Calculated properties

| Crystal | Space group | System | experiment | Method | Result |
|---|---|---|---|---|---|
| FeRh4Si2 | R-3m | - | - | r2SCAN | width of the hyperbolic range of photon energy 0.00 eV; chroma C* 6; lightness L* 79; redness a* -2; yellowness b* 5; least plasma energy over polarisations 3.92 eV |
| Be1 Cu2 Sn1 Te4 | I-4 | - | - | HSE06 | calculated least direct gap 0.96 eV |
| O10 Sn1 Ti4 | P-1 | - | - | TASK | calculated excess of the least direct gap over the band gap in TASK 0.00 eV |
| POBr3 | Pnma | (121) surface | - | r2SCAN+rVV10 | surface energy 0.1 J/m² |
| Mg4 Se1 Te3 | Pmm2 | temperature: 600, bands: hse06, carriers: holes, doping: 19 | - | strained cells' stresses (r2SCAN+rVV10) | longitudinal modulus, as AMSET was given it 60 GPa |
| protactinium mononitride (PaN) | Fm-3m | - | - | r2SCAN, with independent particles | film's extinction coefficient k at 365 nm 0.77; film's refractive index n at 365 nm 2.67 |
| O1 Sc2 Y2 | P4/mmm | - | - | r2SCAN | density 4.31 g/cm³; energy above competing phases 82 meV/atom; cohesive energy 5.04 eV/atom; states at Fermi level 1.04 per eV per atom |
| La1 Mg1 O6 Ru1 Sr1 | Pc | (10-1) slab | - | r2SCAN | surface energy 1.5 J/m² |
| CdZn4Te4S | I-4 | - | - | HSE06 | calculated least direct gap 2.17 eV |
| manganese metatitanate-I | - | start: HSE06 | - | spin-polarised G0W0 from HSE06 (with r2SCAN+U's spin-orbit coupling added) | band gap by G0W0 from HSE06 with spin-orbit coupling 4.21 eV; splitting of the conduction edge between the spins by G0W0 from HSE06 with spin-orbit coupling 0.00 eV; margin from the conduction edge up to the lowest empty d level by G0W0 from HSE06 with spin-orbit coupling 0.00 eV |
| GeAsSe | Pnna | - | - | r2SCAN | electronic permittivity by r2SCAN 8.71 |
| β-NaFeO2-type magnesium silicon nitride | - | - | mean speed of sound = 6.65 km/s (polycrystal) | r2SCAN | Debye mean of the sound speeds 6.65 km/s; highest sound speed in any direction 10.96 km/s; lowest sound speed in any direction 5.22 km/s; acoustic impedance of a polycrystal 32.6 MRayl; least lattice thermal conductivity at 300 K by Cahill's model 1.63 W/(m K) |